First-principles data

When B3 AlP (-0.8% biaxial strain in the (001) plane) is calculated with PBE+D3(BJ), the lowest zone-center optical phonon frequency (negative if imaginary) is 450.3 cm-1.
We ran PET-OMat-S+D3(BJ) (machine-learned potential) on ordered ZnSe₀.₅Te₀.₅ (space group Pm, No. 6) and found that its lowest zone-center optical phonon frequency (negative if imaginary) is 36.38 cm-1.
When In2AlP2As (space group I-4m2) is calculated with r2SCAN meta-GGA, the lowest zone-center optical phonon frequency (negative if imaginary) is 57.83 cm-1.
When LiPtCd₂ (space group Fm3̄m, No. 225) is calculated with PET-OMAD-S (machine-learned potential), the lowest zone-center optical phonon frequency (negative if imaginary) is 124.2 cm-1.
We ran MACE-MPA-0 (machine-learned potential) on Cu2AuAl (space group Fm-3m) and found that its lowest zone-center optical phonon frequency (negative if imaginary) is 144.3 cm-1.
We ran rigid-ion Morse (force field) on cubic perovskite SrZrO₃ (at 3 GPa) and found that its lowest zone-center optical phonon frequency (negative if imaginary) is 98.89 cm-1.
When GdScAlN3 (space group Imm2) is calculated with PET-OMat-S+D3(BJ) (machine-learned potential), the lowest zone-center optical phonon frequency (negative if imaginary) is -238.5 cm-1.
We ran PBE+D3(BJ) on HfSSe (space group P3m1, No. 156) (+2% biaxial strain in the (0001) plane) and found that its lowest zone-center optical phonon frequency (negative if imaginary) is 107.1 cm-1.
When wurtzite CdS (space group P63mc) (+6.75% shear strain between [11-20] and [0001]) is calculated with DFT-LDA, the lowest zone-center optical phonon frequency (negative if imaginary) is 41.95 cm-1.
When GaAlNP (space group P3m1) is calculated with GGA-PBEsol, the lowest zone-center optical phonon frequency (negative if imaginary) is 108.5 cm-1.
We ran PET-OMAD-S (machine-learned potential) on NbSi (space group Cmmm, No. 65) and found that its lowest zone-center optical phonon frequency (negative if imaginary) is -73.56 cm-1.
We ran GGA-PBEsol on InBN₂ (space group P3m1, No. 156) (on the lattice of GaBN2) and found that its lowest zone-center optical phonon frequency (negative if imaginary) is 149.0 cm-1.
When PbFCl-type BaFCl is calculated with GGA-PBEsol, the lowest zone-center optical phonon frequency (negative if imaginary) is 81.64 cm-1.
When ordered Ga₀.₅Al₀.₅As₀.₅Sb₀.₅ (space group R3m, No. 160) (+2% uniaxial strain along [0001]) is calculated with PET-OMat-S (machine-learned potential), the lowest zone-center optical phonon frequency (negative if imaginary) is 59.19 cm-1.
We ran PET-MAD-S 1.6 (machine-learned potential) on ordered In₀.₇₅Ga₀.₂₅Se (space group Cmmm, No. 65) and found that its lowest zone-center optical phonon frequency (negative if imaginary) is -55.86 cm-1.
When ordered Mg₀.₅Zn₀.₅GeO₃ (space group R3, No. 146) is calculated with GGA-PBEsol, the lowest zone-center optical phonon frequency (negative if imaginary) is 130.7 cm-1.
We ran r2SCAN meta-GGA on ordered Si₀.₅Ge₀.₅ (space group Pmna, No. 53) (-1% biaxial strain in the (001) plane) and found that its lowest zone-center optical phonon frequency (negative if imaginary) is 76.92 cm-1.
We ran GGA-PBEsol on ordered Si₀.₅Sn₀.₅ (space group R3̄m, No. 166) (+2% biaxial strain in the (11-20) plane) and found that its lowest zone-center optical phonon frequency (negative if imaginary) is 53.31 cm-1.
We ran MACE-MPA-0 (machine-learned potential) on Co₃PdMn₂ (space group P3m1, No. 156) and found that its lowest zone-center optical phonon frequency (negative if imaginary) is 58.38 cm-1.
We ran GGA-PBEsol on LiGaSiO₄ (space group C2/m, No. 12) and found that its lowest zone-center optical phonon frequency (negative if imaginary) is 100.9 cm-1, its ε∞ (isotropic average) is 3.439 and its n_avg (long-wavelength limit, mean over directions) is 1.854.
When t-ZrO₂ (+3.6% biaxial strain in the (001) plane) is calculated with GGA-PBEsol, the lowest zone-center optical phonon frequency (negative if imaginary) is -59.63 cm-1.
We ran DFT-LDA on rock-salt SnSe (space group Fm3̄m, No. 225) (+0.75% uniaxial strain along [001]) and found that its lowest zone-center optical phonon frequency (negative if imaginary) is 41.44 cm-1.
We ran GGA-PBEsol on Pb2SnGe (space group P-4m2) and found that its lowest zone-center optical phonon frequency (negative if imaginary) is 20.50 cm-1.
We ran GGA-PBEsol on Al₃SbAs₂ (space group P3m1, No. 156) and found that its lowest zone-center optical phonon frequency (negative if imaginary) is 50.45 cm-1.
We ran SevenNet-l3i5 (machine-learned potential) on Pd2NiGe2Si (space group P-4m2) and found that its lowest zone-center optical phonon frequency (negative if imaginary) is 42.44 cm-1.
We ran GFN1-xTB (tight binding) on ordered Sn₀.₂₅Si₀.₇₅C (space group Cm, No. 8) and found that its lowest zone-center optical phonon frequency (negative if imaginary) is 134.2 cm-1.
When Ga₅SbN₄As₂ (space group P3m1, No. 156) is calculated with PET-MAD-S 1.6 (machine-learned potential), the lowest zone-center optical phonon frequency (negative if imaginary) is 23.82 cm-1.
We ran GGA-PBEsol on AlSb (space group F-43m) (-3% uniaxial strain along [001]) and found that its lowest zone-center optical phonon frequency (negative if imaginary) is 311.2 cm-1 and its ε∞ (isotropic average) is 11.96. Experimentally, unstrained AlSb (F-43m) has an electronic permittivity of 10.24.
When NiCoB₂ (space group Pmn2₁, No. 31) is calculated with MACE-MPA-0 (machine-learned potential), the lowest zone-center optical phonon frequency (negative if imaginary) is 161.5 cm-1.
When trigonal Te (space group P3121) is calculated with PET-OMat-S+D3(BJ) (machine-learned potential), the lowest zone-center optical phonon frequency (negative if imaginary) is 81.99 cm-1.
We ran PBE+D3(BJ) on AgInCl₄ (space group C2/m, No. 12) (+1.5% biaxial strain in the (100) plane, other dimensions held) and found that its lowest zone-center optical phonon frequency (negative if imaginary) is 30.92 cm-1, its ε∞ (isotropic average) is 3.541 and its n_avg (long-wavelength limit, mean over directions) is 1.882.
We ran MACE-MPA-0 (machine-learned potential) on InP (space group I4/mcm, No. 140) and found that its lowest zone-center optical phonon frequency (negative if imaginary) is -139.5 cm-1.